First-principles data

HISS run on InGa2AlSb4 [R3m] finished: theoretical band gap = 0.90 eV
DFT-HSE06 run on β-WB [Cmcm], +1.2% uniaxial strain along [010] finished: theoretical band gap = 0.00 eV; vs lab value: unstrained WB (β, orthorhombic Bf CrB-type, Cmcm): band gap 0 eV (metallic, no gap)
HSEsol run on CMgN2 [No. 12] finished: theoretical band gap = 4.97 eV
HISS run on Cd3InLa6 [No. 25], fixed La6Tl3In cell (remark: doubtful: it relaxed to a cell whose proportions differ from the given one's by over 8%) finished: theoretical band gap = 0.00 eV
optB88-vdW run on Al4AsP2Sb [No. 25], pressure: 0.5 GPa finished: theoretical band gap = 0.65 eV
AM05+U run on HgGa2SnAs4 [I-42m] finished: theoretical band gap = 0.00 eV
DFT (LDA) run on Ag3Pd [No. 139] finished: theoretical band gap = 0.00 eV
DFT-r2SCAN run on Cl3F3GaTl [No. 1] finished: theoretical band gap = 1.59 eV
WC run on AlCLuO [No. 166] finished: theoretical band gap = 0.42 eV
BLYP run on Cu2MgSr [No. 166] finished: theoretical band gap = 0.00 eV
DFT-HSE06 run on Cd3Sn3Se2Te4 [C2/m] finished: theoretical band gap = 0.00 eV
DFT-HSE06 run on AlAsGa3Sb3 [No. 25], ε_biax = -1.2% in the (100) plane finished: theoretical band gap = 1.01 eV
r2SCAN+D3(BJ) run on BrDyS [No. 59] finished: theoretical band gap = 0.70 eV
r2SCAN+D4 run on CaO4Ra3 [No. 65] finished: theoretical band gap = 1.92 eV
AM05 run on As2GaY [No. 115] (remark: doubtful: the gap is so narrow that the bands may be crossed or inverted) finished: theoretical band gap = 0.02 eV
B1WC run on Al4In2P3Sb3 [No. 156] finished: theoretical band gap = 0.41 eV
DFT-HSE06 run on AlB3N4 [No. 8], +1.6% axial strain along [100] at fixed cross-section finished: theoretical band gap = 3.92 eV
RS-DDH run on As3F4O4Sb [No. 1] finished: theoretical band gap = 5.90 eV
OFR2 run on AlC2Zr5 [No. 187] finished: theoretical band gap = 0.00 eV
DFT-r2SCAN run on CdGeIn2Sr [No. 107] finished: theoretical band gap = 0.00 eV
DFT-HSE06 run on Hg5STe4 [Imm2] finished: theoretical band gap = 0.00 eV
DFT-HSE06 run on GaSb, ε_biax = +2.4% in the (111) plane finished: theoretical band gap = 0.39 eV; vs lab value: unstrained GaSb (cubic, F-43m): band gap 0.72 eV (300 K)
DFT-PBEsol run on Ge2PbSn [No. 26], ε_biax = +1.6% in the (001) plane finished: theoretical band gap = 0.00 eV
DFT-HSE06 run on CdK2Se4Si [No. 121] finished: theoretical band gap = 1.79 eV
DD-RSH-CAM run on Br4Cs2I2Te [No. 139] finished: theoretical band gap = 2.84 eV; vs lab value: Br4Cs2I2Te (alloy, Fm-3m): optical gap 1.73 eV (300 K, UV-visible absorption onset)
BLYP run on Cu2Ga3La [No. 191] finished: theoretical band gap = 0.00 eV
DFT-PBEsol run on In3CuCl4 [I-42m] finished: theoretical band gap = 1.35 eV
HISS run on CdZn4SeTe4 [R3m], -1.2% biaxial strain in the (10-10) plane finished: theoretical band gap = 1.59 eV
PBE0 run on ordered Ba0.5Sr0.5Cl2 [No. 123], SL with (m, n) = (1, 1) finished: theoretical band gap = 7.16 eV
SOGGA11-X run on Al2GaP3 [No. 119], uniaxial strain ε = +1.2% along [001] (remark: doubtful: the pseudopotential, basis or grid may have caused an error) finished: theoretical band gap = 4.07 eV
B3PW91 run on Fr2MgZnI6 [P-3m1] finished: theoretical band gap = 3.57 eV
HISS run on MgS2Te2Zn3 [No. 5], uniaxial strain ε = +1.6% along [100] finished: theoretical band gap = 3.11 eV